DFT results

At the rev-vdW-DF2 level, Co substituting for Rh in Cr2Rh in Fd-3m (1 in 8) shows a density of states N(E) averaged over approximately EF ± 0.4 eV of 0.917 states/eV per atom.
At the DSH level, MgZn2S3 in No. 186 shows a calculated widest band gap in the vicinity of the Fermi level of 4.350 eV and a calculated energy gap between occupied and unoccupied states of 4.350 eV.
According to HSE, a (10-10)-oriented surface of LuIrSn in No. 189 (6.4 Å film) has a density of states N(E) averaged over approximately EF ± 0.2 eV of 0.722 states/eV per atom.
According to GGA-PBEsol, a (1 0 0)-oriented surface of CaPt2Ga2 in No. 139 (6.1 Å film) has a work function of 3.91 eV.
At the HSE level, a neutral Ti vacancy (V_Ti) (6-fold site) in Ti6AuAs2 in No. 157 (27-atom cell, from the pure elements) (remark: doubtful: it includes the strain energy of another functional's geometry) shows a defect formation enthalpy ΔHf of 1.88 eV.
According to GGA-PBEsol, FeCo3Ni3 in No. 176 has a formation energy from the elements of -0.04 eV/atom.
According to MVS, BeS in P42/mnm has a median of the energy distribution of optical transitions of 8.366 eV.
At the r²SCAN level, a (11-20)-oriented surface of BaCu2Se2 in No. 164 (6.3 Å film) shows a calculated electronic band gap of 1.35 eV. Experimentally, bulk BaCu2Se2 (Pnma) has a band gap of 1.8 eV (powder, 295 K, diffuse reflectance).
At the r²SCAN level, a thin film exposing the (010) face of TlCdSb (about 10 Å thick, with Na for the outermost Tl) shows an ionisation energy of 4.20 eV.
At the r²SCAN level, Al7As3Sb4 in No. 160 shows a calculated widest band gap in the vicinity of the Fermi level of 0.875 eV and a calculated energy gap between occupied and unoccupied states of 0.875 eV.
At the GGA-PBEsol level, K2AgVCl6 in No. 164 shows a density of states N(E) averaged over approximately EF ± 0.2 eV of 0.718 states/eV per atom, a degree of spin polarisation around EF of 100 %, a G_Hill of 3.87 GPa, a VRH Young's modulus of 10.59 GPa, an elastic stiffness coefficient c11 of 27.78 GPa and an elastic stiffness coefficient c12 of 10.14 GPa.
At the TM level, Pt3Ni3Ge4 in No. 38 shows a density of states N(E) averaged over approximately EF ± 0.4 eV of 0.415 states/eV per atom.